HSE run on Cd3Zn2Te4Se (Cm) finished: calculated minimum direct band gap = 1.514 eV, hole effective mass (harmonic mean over directions) = 0.245 m₀
HSE06+D3 run on carbon tetrabromide (Cmc21) finished: calculated minimum direct band gap = 4.469 eV
r2SCAN+rVV10 run on CsTaF6 (R-3m) finished: calculated minimum direct band gap = 7.121 eV
TASK run on Pb2ZnO2Cl2 (C2/m), on the lattice of Sn2ZnO2Cl2 finished: calculated minimum direct band gap = 4.125 eV
HSE run on Cu2ZnGeSTe3 (Cm), +2.4% biaxial strain in the (001) plane, other dimensions held (remark: doubtful) finished: calculated minimum direct band gap = 0.550 eV
mBJ run on Cu2B2S3Se (Pc) finished: calculated minimum direct band gap = 2.125 eV
GGA-PBEsol run on Ba4Ca2SnGeTe8 (C2/m), shear strain of +3% between the [001] and [010] directions finished: calculated minimum direct band gap = 1.481 eV
vdW-DF run on WAlO4 (C2/m), +2.4% biaxial strain in (001), no Poisson relaxation finished: calculated minimum direct band gap = 1.207 eV
rVV10 run on SiHCl3 (P63), at p = 2 GPa finished: calculated minimum direct band gap = 5.419 eV
WC run on wurtzite MgTe (P63mc) finished: calculated minimum direct band gap = 2.358 eV [lab value: band gap = 3.49 eV (β, wurtzite, direct)]
vdW-DF3-opt2 run on InAl4P2As3 (I-4m2) finished: calculated minimum direct band gap = 1.331 eV
HSE run on IrNTe (P21/c) finished: calculated minimum direct band gap = 1.955 eV
ωB97X run on RbLi3Al4H4 (Pm) finished: calculated minimum direct band gap = 4.547 eV
HSE run on CsRbAu2SSe (Amm2) finished: calculated minimum direct band gap = 2.320 eV, hole effective mass (harmonic mean over directions) = 0.461 m₀
HSE run on SnPb4S2Te3 (I4mm), +1.6% biaxial strain in the (001) plane, other dimensions held finished: calculated minimum direct band gap = 0.454 eV, strain energy Es = 5.588 meV per atom, average in-plane stress (tensile positive) = 1.750 GPa
HSE run on HfSiO4 (F-43m) finished: calculated minimum direct band gap = 6.301 eV
r2SCAN0 run on germanium disulfide (P42/nmc), [001] axis strained by +3%, remaining dimensions unchanged finished: calculated minimum direct band gap = 3.613 eV
r²SCAN run on 3R-AgScO2 finished: calculated minimum direct band gap = 3.258 eV
r2SCAN+D3(BJ) run on CuAu-ordered copper indium sulfide (P-4m2), (001)-plane biaxial strain: -0.8% finished: calculated minimum direct band gap = 0.388 eV [lab value: unstrained CuInS2 (I-42d): band gap = 1.5 eV (optical absorption and thermoreflectance)]
r²SCAN run on Mg2MnN3 (P-1), uniaxial [001] strain of -2% (remark: doubtful: the k-points may have missed a band edge, or a crossing of bands) finished: calculated minimum direct band gap = 0.819 eV
HSE run on InGa3N4 (R3m) finished: calculated minimum direct band gap = 1.706 eV [lab value: InGa3N4 (alloy, P63mc): band gap = 2.55 eV (film, 105 nm, 295 K, optical transmission)]
EV93 run on Ba2BiTaO6 (R-3), at 4 GPa finished: calculated minimum direct band gap = 2.719 eV [lab value: Ba2BiTaO6 (R-3): band gap = 3.2 eV (film, 40 nm, optical absorption)]
GW (G0W0@r2SCAN) run on BiSbSe2Te (P3m1) finished: calculated minimum direct band gap = 0.873 eV [lab value: BiSbSe2Te (tetradymite solid solution, R-3m): band gap = 0.3 eV (77 K, scanning tunneling spectroscopy)]
HSE06+D3(BJ) run on C12H6Se6 (C2/c) finished: calculated minimum direct band gap = 1.676 eV